CuHg2AlTe4 (Pmn21) (-3% uniaxial strain along [100]) was studied in DFT (PBEsol), where its median optical transition energy equals 3.171 eV, its E(ε) − E(0) equals 4.580 meV/atom and its uniaxial stress σ (positive in tension) equals -1.592 GPa.

Within PBEsol+DMFT, MoO2 (#205) (same cell size and shape as RuO2) is found to have a max. long-lived d moment (PM state) of 1.299 Bohr magnetons, a maximum instantaneous local moment of a d shell of 1.997 Bohr magnetons and a ratio of the quasiparticle effective mass to the band mass of 3.282.

V3Al (P63/mmc) was studied in DFT (PBEsol), where its atomic volume equals 13.7 A^3/atom.

Within WC, ordered YAl1.5In0.5N3 (#1) (remark: doubtful: it includes the strain energy of another functional's geometry) is found to have an enthalpy of formation of -1.17 eV/atom.

SbS2 (#12) was studied in rev-vdW-DF2, where its atomic volume equals 25.1 A^3/atom.

CdI2-type HfTe2 (shear strain of +1.5% between the [1-100] and [11-20] directions) was studied in rev-vdW-DF2, where its density of electronic states g(E) within roughly 0.2 eV on either side of the Fermi level equals 0.291 states/eV per atom, its ⟨v_F⟩ equals 4.601 10⁵ m/s, its E(ε) − E(0) equals 0.610 meV/atom and its τ equals 0.456 GPa.

Within r2SCAN meta-GGA, Ti8C2N3 (#12) (6 GPa) is found to have a longest C–neighbour distance in the first coordination sphere of 2.114 Å and a volume change of -2.901 %.

ZnS (#156) was studied in Stillinger-Weber (force field), where its atomic volume equals 19.7 A^3/atom. Experimentally, ZnS (P63mc) has a volume of 19.81 Å³/atom (diffraction).

6R-TaS2 was studied in HSE06+D3(BJ), where its density of electronic states g(E) within roughly 0.2 eV on either side of the Fermi level equals 0.391 states/eV per atom.

Li2PtAl (F-43m) was studied in DFT-LDA, where its atomic volume equals 13.1 A^3/atom. Experimentally, it has a volume of 13.47 Å³/atom (diffraction).

Within DFT-LDA, FeCuGa2 (#123) (uniaxial [001] strain of +2.4%) (remark: doubtful: it relaxed to a cell whose proportions differ from the given one's by over 8%) is found to have an orbital contribution to the magnetic moment of the most magnetic element of 0.043 Bohr magnetons, an E(ε) − E(0) of 1.427 meV/atom and a uniaxial stress σ (positive in tension) of -0.313 GPa.

cubic perovskite PbTiO3 was studied in r2SCAN meta-GGA, where its E_onset (α = 10 μm⁻¹) equals 3.070 eV, its reflectivity R(λ = 589 nm) equals 24.80 %, its RI at 589 nm equals 2.984, its 589 nm extinction coefficient equals 0.002, its RI at 193 nm equals 2.236 and its 193 nm extinction coefficient equals 1.620. Experimentally, PbTiO3 (P4mm) has a refractive index of 2.668 (ceramic, at 633 nm, 300 K, ellipsometry).

Li2MnCl4 (I-42m) was studied in DFT (PBEsol) (remark: without LO-TO splitting), where its ω_max(Γ) equals 345 cm⁻¹.

Sc2CoIn (#123) was studied in r2SCAN meta-GGA, where its density of electronic states g(E) within roughly 0.2 eV on either side of the Fermi level equals 0.427 states/eV per atom, its ⟨v_F⟩ equals 4.690 10⁵ m/s, its spin polarization near the Fermi level equals -2.35 %, its max. atomic spin moment m_s equals 1.550 Bohr magnetons and its orbital contribution to the magnetic moment of the most magnetic element equals 0.046 Bohr magnetons.

Within HSE06 hybrid DFT, AuPb (#194) (same cell size and shape as AuSn) is found to have a bulk modulus B of 111 GPa.

Y5AgSe8 (#82) (shear strain of +2.25% between the [001] and [100] directions) was studied in r2SCAN meta-GGA, where its calculated band gap equals 1.83 eV.

LaFeO3 (#167) was studied in PBEsol+SOC, where its net magnetic moment μ equals 0.58 μ_B/atom. As measured, LaFeO3 (orthorhombic perovskite, Pnma) has a saturation moment per atom of 0.0088 μB (single crystal, in a saturating field, weak ferromagnetic moment of canted antiferromagnet).

Cd2InSbO6 (#146) (+2.25% strain along [0001], no Poisson relaxation) was studied in HSE06 hybrid DFT, where its electron band mass equals 0.20 m₀.

Within DFT (PBEsol), Ga6P4SbAs (#21) is found to have a softest optical mode frequency at q = 0 (negative if unstable) of 69.59 cm⁻¹.

Within r2SCAN meta-GGA, a two-dimensional crystal of SnSe (biaxial strain ε_∥ = +6%) (remark: doubtful: it relaxed to a cell whose proportions differ from the given one's by over 8%) is found to have a mean in-plane 2D stress (positive = tensile) of 1.779 N/m.

Within GW (G₀W₀@r2SCAN), ordered In0.75Ga0.25P0.25As0.75 (#8) ((001) plane strained biaxially by +1%) is found to have a calculated band gap of 0.49 eV.

Within rev-vdW-DF2, AuS2Cl (#20) (uniaxial [100] strain of -0.5%) is found to have a median optical transition energy of 2.188 eV, an E(ε) − E(0) of 0.223 meV/atom and a uniaxial stress σ (positive in tension) of -0.502 GPa.

Pd7Hg (#225) was studied in WC, where its atomic volume equals 15.3 A^3/atom.

Within HSE06 hybrid DFT, RuB (P-6m2) is found to have a density of electronic states g(E) within roughly 0.2 eV on either side of the Fermi level of 0.189 states/eV per atom and a ⟨v_F⟩ of 9.504 10⁵ m/s.

Y6As2SbBi3 (#12) was studied in PET-MAD-S 1.6 (machine-learned potential), where its atomic volume equals 28.8 A^3/atom.

Within r2SCAN+rVV10, Cd3STe2 (#44) ((001) plane strained biaxially by -1%) (remark: doubtful) is found to have a hole eff. mass (directional harmonic avg.) of 0.226 m₀.

La3InN2 (#194) was studied in PET-OMat-S (machine-learned potential), where its G_Hill equals 27.87 GPa, its VRH Young's modulus equals 73.27 GPa, its stiffness matrix element C11 equals 113.5 GPa, its stiffness matrix element C12 equals 46.25 GPa, its stiffness matrix element C13 equals 39.43 GPa and its stiffness matrix element C33 equals 114.9 GPa.

Within WC, Ti2NbSb (#40) ((001) plane strained biaxially by -2.25%) is found to have a density of electronic states g(E) within roughly 0.2 eV on either side of the Fermi level of 1.256 states/eV per atom.

ordered Zr0.5Ti0.5TaSi2Ge2 (#25) was studied in MACE-MPA-0 (machine-learned potential), where its G_Hill equals 71.58 GPa, its VRH Young's modulus equals 182.9 GPa, its Voigt-Reuss-Hill Poisson ratio ν_VRH equals 0.278, its longitudinal acoustic velocity (polycrystalline average) equals 5.567 km s⁻¹, its polycrystalline shear wave velocity equals 3.087 km s⁻¹ and its Debye temperature from elastic wave velocities equals 400.9 K.

Within r2SCAN meta-GGA, Au2Ag3 (#71) (shear strain of +3.6% between the [010] and [100] directions) is found to have a calculated band gap of 0.00 eV.

IrCoNi2Al4 (#38) was studied in DFT (PBEsol), where its density of electronic states g(E) within roughly 0.2 eV on either side of the Fermi level equals 0.463 states/eV per atom, its spin polarization near the Fermi level equals -5.94 % and its max. atomic spin moment m_s equals 0.291 Bohr magnetons.

ordered Cd0.5Hg0.5S0.5Se0.5 (#46) was studied in revTPSS (remark: doubtful: it includes the strain energy of another functional's geometry), where its total-energy difference E − E(ordered Pmm2) equals -0.437 meV/atom.